Simulation summary

Formula, Symmetry, Case, Theory, Remark, Compression modulus [GPa], expt.
Ga3Al3Sb4As2, #25, -, PET-OMat-S (machine-learned potential), -, 51, -
intermetallic MnNiCo6, #123, -, MEAM (force field), -, 198, -
CoNi4Si10, I4/mmm, -, SevenNet-l3i5 (machine-learned potential), -, 161, -
Cd4STe3, Pmm2, on the lattice of Hg4STe3, Stillinger-Weber (force field), -, 47, -
calcium indium telluride (CaIn2Te4), #82, -, AM05, -, 21, -
GeSi3O8, #12, -, GGA-PBEsol, -, 276, -
intermetallic EuCd2Ag3, #65, -, SevenNet-0 (machine-learned potential), -, 61, -
GaBN2, #156, -, GGA-PBEsol, -, 246, -
YAlN2, R-3m, -, PET-MAD-S 1.6 (machine-learned potential), -, 187, -
zirconium titanium nitride (Zr3TiN4), #221, -, GGA-PBEsol, -, 272, -
CdZn3S2Se2, #156, -, Stillinger-Weber (force field), -, 74, -
tin oxide (SnO), #225, -, WC, -, 112, "SnO (P4/nmm): bulk modulus 35 GPa (powder, energy-dispersive X-ray diffraction under pressure)"
fluorite-type PtIn2, -, -, PET-MAD-S 1.6 (machine-learned potential), -, 88, -
intermetallic MnFePd6, #225, -, GGA-PBE, -, 161, -
Ba4Zr3TaO12, Im-3m, -, MACE-MPA-0 (machine-learned potential), -, 150, -
GeFe2O4, I-42m, -, PET-OMat-S (machine-learned potential), not the ground state; doubtful: it relaxed to a cell whose proportions differ from the given one's by over 8%, 76, GeFe2O4 (Fd-3m): bulk modulus 196 GPa